Computed values

We ran r²SCAN+U on CaFe2O4-type NaV2O4 and found that its ΔH_f is -2.44 eV per atom.
When BF3 (boron trifluoride) in P41212 is calculated with r²SCAN+D4, the ΔH_f is -3.00 eV per atom.
We ran r2SCAN on Cs2CoMn2S4 in C222 and found that its atomic volume is 25.4 Å³ per atom.
We ran r²SCAN+rVV10 on RbOsOF4 in C2/m and found that its elastic shear modulus is 31 GPa and its modulus of elasticity is 76 GPa.
When BaCaMn2O6 in C2221 is calculated with r²SCAN+U, the density is 5.32 g/cc and the formation energy ΔE_cp relative to the most competing phases is 41 meV/atom.
When RuCl2F2 in Pbam is calculated with r²SCAN+rVV10, the magnetic moment is 0.00 μB per atom.
When vacancy-ordered double perovskite rubidium hafnium chloride in Fm-3m is calculated with r2SCAN, the ΔH_f is -2.29 eV per atom.
We ran HSEsol on CsHgSb in P63/mmc and found that its calculated VBM–CBM gap is 0.00 eV.
We ran r2SCAN on HfTi8C in R3m and found that its density is 5.72 g/cc, its cohesive energy is 5.32 eV per atom and its DOS at the Fermi level is 0.72 per eV per atom.
We ran r²SCAN+D4 on C5H3O2N2Cl in P1 and found that its atomic volume is 11.3 Å³ per atom. Experimentally, it has a volume of 11.50 Å³/atom (100 K, diffraction).
We ran r²SCAN+rVV10 on Mg3Be2Te5 in P21 and found that its atomic volume is 28.6 Å³ per atom.
We ran HSE06 on Li2FeSiO4 in P21 and found that its calculated minimum direct energy gap is 3.65 eV and its density is 3.21 g/cc.
When CsGaF4 in I41/amd is calculated with HSE06, the atomic volume is 24.6 Å³ per atom.
When LuCd2TaO6 in C2/m is calculated with r²SCANh, the calculated minimum direct energy gap is 3.65 eV, the density is 8.86 g/cc and the formation energy ΔE_cp relative to the most competing phases is 43 meV/atom.
When CsAuThTe3 in Cmcm is calculated with r²SCAN+rVV10, the atomic volume is 36.2 Å³ per atom.
When Mo3SeBr7 in P3m1 is calculated with a test of r²SCAN+U+rVV10's magnetic order (no splitting calculated), the HSE06-calculated average altermagnetic (AM) splitting of opposite-spin bands is 0.000 eV.